According to r2SCAN meta-GGA, tetragonal CaF<sub>5</sub>Rb<sub>4</sub> [I4/m] has a magnetic moment of 0.0 μ_B/atom.
At the r²SCAN+rVV10 level, tetragonal AgAlSe<sub>2</sub> [P4<sub>2</sub>/m] shows a Pugh's ratio B/G of 2.34, a speed of longitudinal sound waves of 2.36 km s⁻¹, a sound velocity v<sub>T</sub> (shear mode) of 1.23 km s⁻¹, an average acoustic velocity of 1.38 km s⁻¹, a Debye temperature of 135 K and a glass limit of κ<sub>lat</sub> of 0.29 W/(m K).
At the r2SCAN meta-GGA level, TbCu2Ge2 [I4/mmm] shows a real part of the dielectric function at 633 nm of -1.4 and an imaginary part of the dielectric constant at a wavelength of 633 nm of 16.
At the HSE06 hybrid DFT level, orthorhombic Cl<sub>4</sub>F<sub>3</sub>Mn<sub>2</sub>Rb<sub>3</sub> [Imm2] shows a maximum absolute site-projected moment within Mn spheres of 4.24 Bohr magnetons.
At the r2SCAN meta-GGA level, cubic AuMgScZn [F-43m] shows a ħω_p of 5.58 eV, a Fermi velocity v<sub>F</sub> (rms) of 6.29 ×10⁵ m/s and a product of resistivity and mean free path of 11.1 ×10⁻¹⁶ Ω m².
According to r²SCAN+rVV10, tetragonal BiSn<sub>4</sub>Te<sub>5</sub> [I4/m] (remark: elastically unstable) has a crystallographic density D<sub>x</sub> of 6.87 g/cm³.
According to r2SCAN meta-GGA, orthorhombic Al<sub>3</sub>Ga<sub>8</sub>Sr<sub>3</sub> [Immm] has a wavelength of the dip in reflectivity of 740 nm and a minimum reflectance of the dip of 60 %.
At the r2SCAN meta-GGA level, tetragonal BaIn<sub>2</sub>Mg<sub>4</sub> [P4<sub>2</sub>/mnm] shows a principal component of the electric field gradient at the barium site of -2.38 ×10²¹ V/m², a η of the EFG at Ba of 0.29, a magnitude of e²qQ/h at the Ba site of 13.6 MHz, a max. NQR freq. (Ba) of 6.87 MHz, a principal component of the electric field gradient at the magnesium site of 0.70 ×10²¹ V/m² and a η of the EFG at Mg of 0.39.
At the r2SCAN meta-GGA level, orthorhombic BaGa<sub>3</sub>Pt [Cmcm] shows a real part of the dielectric function at 633 nm of -8.8 and an imaginary part of the dielectric constant at a wavelength of 633 nm of 17.
At the r²SCAN+rVV10 level, orthorhombic CoFrSe<sub>3</sub>Yb [Cmcm] shows an average QTAIM charge of Fr of 0.81 e, an average QTAIM charge of Yb of 1.72 e, an average QTAIM charge of Co of 0.72 e and an average QTAIM charge of Se of -1.08 e.
At the r²SCAN shifted to the HSE06 gap level, triclinic AcO<sub>6</sub>ReSr<sub>2</sub> [P-1] shows a theoretical excess of the optical onset over the energy gap of 0.24 eV, a direct absorption onset at α = 10 μm⁻¹ of 1.56 eV, an α<sub>dir</sub>(589 nm) of 0.36 per μm and an ideal solar cell efficiency η (thickness L = 0.5 μm, direct absorption) of 22.2 %.
At the r2SCAN meta-GGA level, Ca2MnCrN4 [Pmmn] shows a closest Cr–N contact distance of 1.74 Å, a closest Mn–N contact distance of 1.98 Å and a closest Ca–N contact distance of 2.36 Å.
At the r²SCAN+rVV10 shifted to the HSE06 gap level, C4H4Cl4O3 [P21/c] shows a direct absorption onset at α = 1 μm⁻¹ of 6.40 eV, a theoretical excess of the optical onset over the energy gap of 0.01 eV, a direct absorption onset at α = 10 μm⁻¹ of 7.18 eV, an α<sub>dir</sub>(589 nm) of 0.00 per μm and an ideal solar cell efficiency η (thickness L = 0.5 μm, direct absorption) of 0.0 %.
At the r²SCAN+rVV10 level, trigonal PbSe<sub>3</sub>Sn<sub>2</sub> [P-3m1] shows an α<sub>s</sub> (opaque sample) of 44 %, a daylight transmission at 10 nm thickness of 11 %, a bandwidth of hyperbolic dispersion of 0.00 eV and an average imaginary part of the interband relative permittivity (800–2500 nm) of 14.
At the r2SCAN meta-GGA level, alpha-AsMn shows an elastic constant C<sub>11</sub> of 126 GPa, an elastic constant C<sub>12</sub> of 57.7 GPa, an elastic constant C<sub>13</sub> of 38.5 GPa, an elastic constant C<sub>33</sub> of 113 GPa and an elastic constant C<sub>44</sub> of 59.0 GPa. In the lab, it shows a C11 of 49.8 GPa (single crystal, inverted from compliances measured by Dörfler and Bärner), a C12 of 12.7 GPa (single crystal, inverted from compliances measured by Dörfler and Bärner), a C13 of 14 GPa (single crystal, inverted from compliances measured by Dörfler and Bärner), a C33 of 119 GPa (single crystal, inverted from compliances measured by Dörfler and Bärner) and a C44 of 37 GPa (single crystal, inverted from compliances measured by Dörfler and Bärner).
At the r2SCAN meta-GGA level, rhombohedral GaNb<sub>2</sub>V<sub>3</sub> [R-3m] shows a bulk modulus of 185 GPa.
According to r2SCAN meta-GGA, monoclinic Al<sub>2</sub>Na<sub>2</sub>S<sub>6</sub>Sn [C2/m] has an E(VB) − E(VB−1) of 0.13 eV.
At the r²SCAN+rVV10 level, rhombohedral CsLaSTe [R3m] shows an effective mass of electrons in the (001) plane of 0.56 m₀ and an electron effective mass along c of 0.66 m₀.
At the r2SCAN meta-GGA level, rhombohedral As<sub>2</sub>BaLi<sub>4</sub> [R-3m] shows a heat of formation of -1.0 eV per atom.
At the r2SCAN meta-GGA level, double hexagonal close-packed Ce shows a d<sub>NN</sub>(Ce–Ce) of 3.31 Å.
According to r2SCAN meta-GGA, LiSrMgAu2 [I-4m2, tetragonal] has an average QTAIM charge of Li of 0.86 e, an average QTAIM charge of Sr of 1.41 e, an average QTAIM charge of Mg of 1.42 e and an average QTAIM charge of Au of -1.84 e.
At the r2SCAN meta-GGA level, tetragonal Bi<sub>8</sub>INi<sub>8</sub>S [P4] (remark: elastically unstable) shows a crystallographic density D<sub>x</sub> of 9.23 g/cm³.
At the r2SCAN meta-GGA level, La2Zn4Ga3Sn [P-4m2] shows an ε″ (interband, 0.5 eV) of 70, an ε″ (interband, 0.75 eV) of 45, an ε″ (interband, 1 eV) of 30, an ε″ (interband, 1.25 eV) of 27, an ε″ (interband, 1.5 eV) of 26 and an ε″ (interband, 2 eV) of 27.
At the r2SCAN meta-GGA level, orthorhombic N<sub>3</sub>WY [Cmcm] shows a m<sub>e</sub>* of 0.74 m₀.
According to r²SCAN+rVV10, C14H19NO [P21] has a hole effective mass at 5° from the a axis of 7.7 m₀, a m* of holes at 5° from the normal to (001) of 13 m₀ and a m*<sub>h</sub>,b of 17 m₀.
According to r2SCAN meta-GGA, Ba4Zr3TiO12 [I4mm] has a band gap pressure coefficient of 14.4 meV/GPa, a theoretical V(dE_g/dV) of -2.23 eV and a bulk modulus B of 154 GPa.
At the r2SCAN meta-GGA level, tetragonal Au<sub>2</sub>PtY [I4/mmm] shows an ε″ (interband, 3 eV) of 14 and an ε″ (interband, 5 eV) of 7.9.
According to r2SCAN meta-GGA, rhombohedral Cu<sub>2</sub>Li<sub>7</sub>N<sub>3</sub> [R-3m] has a cell volume per atom of 11 Å^3/atom.
At the r2SCAN meta-GGA level, tetragonal Hf<sub>2</sub>NbOTi [P4/mmm] shows a heat of formation of -1.1 eV per atom.
According to r²SCAN+U+rVV10, triclinic Be<sub>2</sub>Cl<sub>8</sub>CsMn [P-1] has an electron DOS mass m<sub>de</sub> of 2.5 m₀, a CB effective density of states at room temperature of 9.7e+19 cm^-3, an energy distance to the bottom of the conduction band of opposite spin of 2.95 eV, an effective mass of holes of 2.1 m₀, a m<sub>dh</sub>* of 1.6 m₀ and a valence-band effective DOS at room temperature of 5.1e+19 cm^-3.
At the r2SCAN meta-GGA level, orthorhombic Al<sub>5</sub>Pd<sub>2</sub>Sr [Immm] shows a closest Pd–Al contact distance of 2.39 Å and a closest Sr–Pd contact distance of 3.33 Å.
At the r2SCAN meta-GGA level, trigonal F<sub>6</sub>HfKNa [P-31c] shows a principal component of the electric field gradient at the potassium site of 0.011 ×10²¹ V/m², a η of the EFG at K of 0.00, a magnitude of e²qQ/h at the K site of 0.016 MHz, a max. NQR freq. (K) of 0.008 MHz, a principal component of the electric field gradient at the sodium site of 0.44 ×10²¹ V/m² and a η of the EFG at Na of 0.00.